Calculated properties

Formula  Space group  System  Theory  Remark  Result  measured
Ga2AlNP2  No. 119  -3.6% isotropic strain within the (001) plane  HSE  -  computed direct gap Eg,dir 1.178 eV  -
InTaSe4  No. 13  -  HISS+SOC  doubtful  computed direct gap Eg,dir 0.583 eV  -
RbAlPH  No. 186  -  DD-RSH-CAM  -  computed direct gap Eg,dir 3.933 eV  -
Cs2Li3At5  C2/m  +2.4% biaxial strain in the (100) plane  HISS+SOC  -  computed direct gap Eg,dir 3.107 eV  -
B1 indium nitride  -  [110], [001] shear strain component = +2.25%  HSE  -  computed direct gap Eg,dir 1.824 eV; E_strained − E_unstrained 2.749 meV per atom; τ_shear 3.134 GPa  unstrained InN (P63mc): band gap = 0.7 eV (300 K, direct)
zircon-type scandium vanadate  No. 141  -  M08-SO  -  computed direct gap Eg,dir 7.380 eV  optical gap = 3.49 eV (77 K, lowest band of the luminescence excitation spectrum)
Sr4Sb2O  No. 107  -  HSE  -  computed direct gap Eg,dir 1.665 eV  -
TlBiTe2 (thallium bismuth telluride)  No. 160  -  r²SCAN  -  computed direct gap Eg,dir 0.819 eV  -
SrCuAgGeS3Se  No. 1  -  HSE  doubtful: this method may have relaxed the cell to another structure than the given one  computed direct gap Eg,dir 2.087 eV  -
GeSe2O6  No. 14  -  DFT-LDA  -  computed direct gap Eg,dir 4.040 eV  band gap = 5.27 eV (powder, optical diffuse reflectance)
CdY2SiO6  No. 148  -  GW (G0W0 from PBEsol)  -  computed direct gap Eg,dir 5.622 eV  -
AlHI  No. 71  -  HSE  -  computed direct gap Eg,dir 1.396 eV  -